Calculated properties

Q: What does DFT-LDA give for ordered Sc₀.₅Al₀.₅N (P4̄m2) (biaxial ε∥ = +0.75%, (100) plane)?
A: The theoretical band gap is 2.07 eV.

Q: What does PBE0@PBE give for ordered Mg₀.₅Cd₀.₅Te (P4̄m2)?
A: The theoretical band gap is 2.97 eV.

Q: What does HSE06+D3(BJ) give for ordered Zn₀.₇₅Cd₀.₂₅Te (P4̄3m)?
A: The theoretical band gap is 2.01 eV.

Task: estimate the GW (G₀W₀@PBE) result for cubic AlP (biaxial ε∥ = -1.5%, (001) plane).
Answer: theoretical band gap 2.18 eV
Experiment gives unstrained AlP (F-43m) a band gap of 2.5 eV.

Q: What does HSE06@PBE give for alpha-GeTe (pressure: 1 GPa)?
A: The theoretical band gap is 0.71 eV.
Measurements on GeTe (R3m) at ambient pressure find an optical gap of 0.5 eV.

Task: estimate the GW (G₀W₀@PBE) result for cubic BaCl₂ (Fm3̄m) (pressure: 6 GPa).
Answer: theoretical band gap 8.01 eV

Q: What does GGA-PBE give for B1 PbSe (pressure: 4 GPa)?
A: The theoretical band gap is 0.20 eV.
In the lab, PbSe (cubic, Fm-3m) at ambient pressure shows a band gap of 0.28 eV (direct).

Task: estimate the RPBE result for NbTaMo2 (Fm-3m).
Answer: theoretical band gap 0.00 eV

Task: estimate the GGA-PBEsol result for AlCu3 (Pmmm).
Answer: theoretical band gap 0.00 eV

Q: What does HSE06@PBE give for ordered Mg₀.₅Zn₀.₅O (P6̄m2) (uniaxial ε_[11̄00] = +2%, ε⊥ = 0)?
A: The theoretical band gap is 2.91 eV.
In experiments on Mg0.5Zn0.5O (alloy), the band gap is 4.5 eV (film, metastable solid solution).

Task: estimate the GGA-PBE result for NiAs-type IrSn (P6₃/mmc) (biaxial ε∥ = -0.8%, (0001) plane).
Answer: theoretical band gap 0.00 eV

Task: estimate the AM05 result for rock-salt NaCl (Fm-3m).
Answer: theoretical band gap 5.18 eV
In the lab, it shows a band gap of 8.5 eV.